Simulation summary

| crystal | space group | case | functional | remark | result | lab value |
|---|---|---|---|---|---|---|
| cubic GeTiO3 | - | - | MACE-MPA-0 (machine-learned potential) | - | polycrystalline shear modulus in the Voigt-Reuss-Hill approximation 59.93 GPa; VRH Young's modulus 159.5 GPa; C11 271.9 GPa; C12 99.64 GPa; C44 46.85 GPa; VRH Poisson's ratio 0.331 | - |
| ordered In0.5Al0.5P0.5Sb0.5 | P-4m2, no. 115 | -3% [100] uniaxial strain, lateral dimensions fixed | DFT (PBEsol) | - | lowest optical phonon frequency at Γ (imaginary shown as negative) 39.00 cm⁻¹ | - |
| ordered BiSbSe1.5Te1.5 | R3m, no. 160 | +2% [11-20] uniaxial strain, lateral dimensions fixed | PET-OMAD-S+D3(BJ) (machine-learned potential) | - | E_strained − E_unstrained 2.595 meV per atom; uniaxial stress σ (positive in tension) 1.427 GPa | - |
| A15 AlV3 | - | ferromagnetic | DFT (PBE) | - | average volume per atom 13.9 Å^3/atom | - |
| Pb6S5Se | C2/m, no. 12 | +3% biaxial strain parallel to (001), zero out-of-plane strain | DFT (PBEsol) | - | theoretical direct gap Eg,dir 0.370 eV | - |
| gamma-Si3N4 | - | - | DFT (PBEsol) | without LO-TO splitting | highest phonon wavenumber at q = 0 (without LO–TO splitting) 953 cm⁻¹ | Si3N4 (P63/m): highest zone-centre phonon = 1047 cm⁻¹ (Raman) |
| NbNF | Cmmm, no. 65 | - | DFT (PBEsol) | - | cell length a 6.714 Å; lattice constant b 7.551 Å; lattice parameter c 2.971 Å; D_calc 5.552 g cm⁻³; avg. NN distance rNN 2.040 Å | - |
| VTaTi2C4 | C2/m, no. 12 | -3% isotropic strain within the (001) plane | GFN1-xTB (tight binding) | - | E_strained − E_unstrained 34.06 meV per atom; average in-plane normal stress (+ tensile, − compressive) -22.61 GPa | - |
| WC-type MoN | P-6m2, no. 187 | +2.4% isotropic strain within the (0001) plane | PET-MAD-S 1.6 (machine-learned potential) | without LO-TO splitting | highest phonon wavenumber at q = 0 (without LO–TO splitting) 399 cm⁻¹ | - |
| TaVO5 | P2/m | at 20 GPa | DFT (PBEsol) | doubtful | conduction-band effective mass 0.60 m₀ | - |
| AuCu3-type Ga3Lu | - | - | DFT (PBEsol) | without LO-TO splitting | highest phonon wavenumber at q = 0 (without LO–TO splitting) 185 cm⁻¹ | - |
| Ta5N6 | P6_3/mcm, no. 193 | - | MACE-MPA-0 (machine-learned potential) | - | heat of formation -1.21 eV atom⁻¹ | - |
| Ni2CuSn | Pmm2 | - | r2SCAN+rVV10 | doubtful: it includes the strain energy of another functional's geometry | heat of formation -0.10 eV atom⁻¹ | - |
| TaSbO5 | I4mm, no. 107 | - | DFT (PBE) | - | theoretical direct gap Eg,dir 1.861 eV | - |
| TiLaKO4 | I4mm, no. 107 | - | HSEsol | - | theoretical VBM–CBM gap 3.44 eV | TiLaKO4 (P4/nmm): band gap = 4.09 eV (powder) |
| Al2ZnO4 spinel | Fd-3m, no. 227 | +2.4% biaxial strain parallel to (001), zero out-of-plane strain | DFT-LDA | doubtful | reciprocal of the direction-averaged inverse hole effective mass 0.886 m₀ | - |
| 3C-SiC | F-43m | +0.5% biaxial strain in the (001) plane | GW (G₀W₀@PBE) | - | theoretical direct gap Eg,dir 5.567 eV | unstrained SiC (3C, F-43m): smallest direct gap = 6.0 eV (298 K) |
| Al5CuNi3Ru | P4mm, no. 99 | shear strain of +3.6% between the [100] and [001] directions | MACE-MPA-0 (machine-learned potential) | - | E_strained − E_unstrained 5.216 meV per atom; shear stress τ 3.684 GPa | - |
| GeTiO4 | P6_3, no. 173 | - | hybrid DFT (HSE06) | - | theoretical direct gap Eg,dir 6.124 eV | - |
| ordered MoS0.5Se1.5 | P2/m, no. 10 | shear strain of +3% between the [010] and [001] directions | HSE06@PBE | - | theoretical direct gap Eg,dir 1.674 eV | - |
| ordered Ge0.25Si0.75 | Fmm2, no. 42 | -1% axial strain in the [001] direction | DFT (PBEsol) | without LO-TO splitting | highest phonon wavenumber at q = 0 (without LO–TO splitting) 502 cm⁻¹ | Ge0.25Si0.75 (diamond-type random alloy, Fd-3m): highest zone-centre phonon = 502 cm⁻¹ (film, 300 K, Raman scattering) |
| alpha-PbCsI3 | - | - | vdW-DF2 | - | polycrystalline shear modulus in the Voigt-Reuss-Hill approximation 6.92 GPa; VRH Young's modulus 18.24 GPa; C11 38.64 GPa; C12 5.71 GPa; C44 3.52 GPa | - |
| Na2MgCd | P63/mmc | +3% uniaxial strain along [1-100] | DFT (PBE) | - | lowest optical phonon frequency at Γ (imaginary shown as negative) -37.81 cm⁻¹ | - |
| Al4GaInN6 | P3m1, no. 156 | +0.8% isotropic strain within the (11-20) plane | HSE06@PBE | - | theoretical direct gap Eg,dir 2.497 eV | - |
| GaCo3Mn3Ge | P4mm, no. 99 | - | DFT (PBE) | - | mean density of states in a window of roughly ±0.2 eV centred on EF 0.817 states/eV per atom; spin polarization P close to the Fermi level 7.00 %; largest on-site spin moment 2.208 Bohr magnetons | - |
| YH2Cl | P6/mmm | - | DFT (PBEsol) | - | C44 2.20 GPa; VRH Poisson's ratio 0.342 | - |
| ZnAgCa | C2/m, no. 12 | -1.5% isotropic strain within the (001) plane | WC | - | average volume per atom 20.8 Å^3/atom | - |
| alpha-Ga4GeO8 | - | shear strain of +2.25% between the [010] and [001] directions | PET-OMat-S+D3(BJ) (machine-learned potential) | - | E_strained − E_unstrained 1.485 meV per atom; shear stress τ 1.889 GPa | - |
| VZrC2 | C2/m, no. 12 | +1.6% axial strain in the [100] direction | DFT (r2SCAN) | doubtful | minimum first-shell coordination distance d_min of C 2.155 Å | - |
| TaTiC | R3m, no. 160 | - | DFT (r2SCAN) | - | mean density of states in a window of roughly ±0.2 eV centred on EF 0.650 states/eV per atom; average Fermi velocity 3.763 10⁵ m/s | - |
| ordered SnCdSe1.5Te0.5 | Pmmm, no. 47 | - | PET-OMat-S (machine-learned potential) | without LO-TO splitting | highest phonon wavenumber at q = 0 (without LO–TO splitting) 128 cm⁻¹ | - |
| β-MoB | Cmcm | - | DFT (r2SCAN) | - | mean density of states in a window of roughly ±0.2 eV centred on EF 0.425 states/eV per atom; average Fermi velocity 6.097 10⁵ m/s; melting temperature 2686 K | melting point = 2600 °C (β, orthorhombic) |